DFT results

HgCuLiI4 in P222 / MACE-MPA-0 (machine-learned potential) / average volume per atom 37 Å³/atom
WMoO6 in P21/m, +0.75% biaxial strain in the (001) plane / rev-vdW-DF2 / average volume per atom 13 Å³/atom
Ti2N2O in Cmc21 / DFT (PBE) / average volume per atom 17 Å³/atom
LiMn in Pm-3m / r2SCAN meta-GGA (remark: not the ground state) / average volume per atom 16 Å³/atom
CuCdO2 in P3m1, uniaxially strained by +0.8% along [0001] / DFT-LDA (remark: doubtful) / average volume per atom 13 Å³/atom
rutile vanadium dioxide in P42/mnm, AFM stacking of FM (101) layers / DFT (PBEsol) / average volume per atom 10 Å³/atom [experiment: VO2 (P42/mnm): volume = 9.77 Å³/atom (diffraction)]
anatase-type SnO2 in I41/amd, +1% uniaxial strain along [001] / PBE+D3 / average volume per atom 14 Å³/atom [experiment: unstrained SnO2 (P42/mnm): volume = 11.91 Å³/atom (diffraction)]
PbSb2Te4 in R-3m, (0001)-plane biaxial strain: +3% / r²SCAN+rVV10 / average volume per atom 34 Å³/atom